Computed values

- Sn2CSi in P3m1, at 4.5 GPa: PBEsol+D3(BJ) DOS within ~0.2 eV of E_F 0.180 states/eV per atom, mean Fermi velocity ⟨v_F⟩ 3.908 10⁵ m/s
- Ti2Zr3Pb5O15 in R3m, (0001) plane strained biaxially by +2.4%: GGA-PBE cell volume per atom 14.6 Å3/atom
- FeAl in Pm-3m, -1% uniaxial strain along [001]: GGA-PBEsol D_calc 5.986 g/cm3, average distance from each atom to its closest neighbor 2.462 angstrom, smallest first-neighbour distance of aluminum 2.462 angstrom, longest Al bond length in the first coordination shell 2.462 angstrom, mean lateral strain ε_lat 0.341 % [observed: unstrained FeAl (Pm-3m): density 5.56 g/cm³]
- ZrV3O8 in C2/m: GGA-PBEsol smallest first-neighbour distance of zirconium 2.063 angstrom, longest Zr bond length in the first coordination shell 2.076 angstrom
- ZnK2H2Br2 in P4/mmm: MACE-MPA-0+D3(BJ) (machine-learned potential) ΔE_f -0.90 eV/atom
- CaIr2As2 in I4/mmm: PET-OMat-S (machine-learned potential) elastic constant C11 177.0 GPa, elastic constant C12 87.72 GPa, elastic constant C13 55.23 GPa, elastic constant C33 78.86 GPa, elastic constant C44 -24.30 GPa
- GeSn2ZnO4 in P4/nmm: r2SCAN+rVV10 calculated lowest direct band-gap energy E_dir 1.003 eV
- La3Si2N3O4 in I-4m2: PET-OMAD-S (machine-learned potential) elastic constant C44 88.20 GPa, VRH Poisson's ratio 0.320
- HfTi2CN2 in I4/mmm: GGA-PBE (remark: doubtful: it includes the strain energy of another functional's geometry) ΔE_f -1.40 eV/atom
- NiCoFe2 in R-3m: r²SCAN calculated VBM–CBM gap 0.00 eV
- MgS in P63mc, at 3 GPa: GGA-PBEsol cell volume per atom 21.5 Å3/atom [observed: MgS (Fm-3m) at ambient pressure: volume 17.61 Å³/atom (diffraction)]
- TiCo6SiGe5 in P6mm, at 10 GPa: GGA-PBEsol cell volume per atom 11.8 Å3/atom
- YLaO3 in P3m1: SevenNet-0+D3(BJ) (machine-learned potential) ΔE_f -3.56 eV/atom
- ZnNa2SiO4 in Pc, (001) plane strained biaxially by +1.2%: r²SCAN strain energy per atom 0.785 meV per atom, average in-plane stress (tensile positive) 0.868 GPa
- CdBaAsF in P4/nmm: GW (G0W0 from PBE) calculated lowest direct band-gap energy E_dir 1.577 eV
- 4H-RuBaO3 in P63/mmc, (0001) plane strained biaxially by +2%: GGA-PBEsol a 5.789 angstrom, unit-cell parameter c 9.326 angstrom, D_calc 7.029 g/cm3, average distance from each atom to its closest neighbor 2.168 angstrom, smallest first-neighbour distance of oxygen 1.989 angstrom, longest O bond length in the first coordination shell 1.992 angstrom [observed: unstrained RuBaO3 (4H, P63/mmc): a = 5.729, c = 9.5 Å]